Simulation summary

Calculations on WO3 (P4/nmm) with SevenNet-0 (machine-learned potential) yield a volume of 14.5 Å³ per atom. In the lab, it shows a volume of 13.83 Å³/atom (diffraction).
Calculations on CuAl2-type Fe2B with GGA-PBE yield a volume of 9.0 Å³ per atom. Experiment gives Fe2B (I4/mcm) a volume of 9.24 Å³/atom (diffraction).
Calculations on trigonal In3AlGa2P3As3 (P31m, No. 157) with GGA-PBE yield a volume of 25.0 Å³ per atom.
With PBE+D3(BJ), we obtain for tetragonal Ba2SO (P4/mmm, No. 123) a volume of 28.2 Å³ per atom.